When KLiF2 (I-42d) is calculated with r²SCAN0, the calculated least direct gap is 10.08 eV, the density is 2.57 g/cm³ and the energy above competing phases is 54 meV/atom.

As measured, LiGaSe2 (I-42d) has a band gap of 3.3 eV (powder, diffuse reflectance). As measured, LiGaSe2 (Pna21) has a density of 4.24 g/cm³ (single crystal, calculated from X-ray cell). When chalcopyrite lithium gallium diselenide is calculated with HSEsol, the calculated least direct gap is 3.18 eV, the density is 4.28 g/cm³ and the energy above competing phases is -80 meV/atom.

Experimentally, NaGaO2 (Pna21) has a density of 3.91 g/cm³ (β-NaFeO2 type). We ran r²SCANh on sodium metagallate (Pna2₁) and found that its calculated least direct gap is 4.45 eV, its density is 3.98 g/cm³ and its energy above competing phases is -120 meV/atom.

When CuY₂RbS₆ (C2/m) is calculated with HSE06, the calculated least direct gap is 1.59 eV.

In the lab, BiCsS2 (P21/c) shows a band gap of 1.43 eV (β, CsSbS2 type). We ran HSE06 on beta-BiCsS₂ and found that its calculated least direct gap is 2.08 eV.

We ran r²SCAN+rVV10 on CrMnSBr₂ (Cm) and found that its calculated least direct gap is 0.84 eV.

When Bi2O2Se (Pnma) is calculated with HSE06, the calculated least direct gap is 2.23 eV.

When Th₂AsON (Cmmm) is calculated with HSE06, the calculated least direct gap is 1.23 eV, the calculated band gap with spin-orbit coupling is 1.04 eV, the density is 9.66 g/cm³ and the energy above competing phases is 22 meV/atom.

We ran r²SCAN+U on CrF3 (P6/mmm) and found that its calculated least direct gap is 3.17 eV.

When InLiRb₂F₆ (Fm3̄m) is calculated with HSE06, the calculated least direct gap is 7.85 eV.

When sodium monoxide (Pnma) is calculated with HSE06, the calculated least direct gap is 2.47 eV.

When In₂CdRbP₃ (P3m1) is calculated with HSE06, the calculated least direct gap is 1.09 eV.

In the lab, NaF (Fm-3m) shows a band gap of 11.5 eV (approximate). When rock salt sodium fluoride (Fm3̄m) is calculated with HSE06, the calculated least direct gap is 8.64 eV.

We ran HSE06 on W₃Ba₂Rb₂O₁₂ (C2) and found that its calculated least direct gap is 6.11 eV.

When K2PtTe2 (Immm) is calculated with HSE06, the calculated least direct gap is 2.18 eV.

When MgCd4O5 (I-4) is calculated with r²SCANh, the calculated least direct gap is 1.40 eV, the density is 6.07 g/cm³ and the energy above competing phases is 103 meV/atom.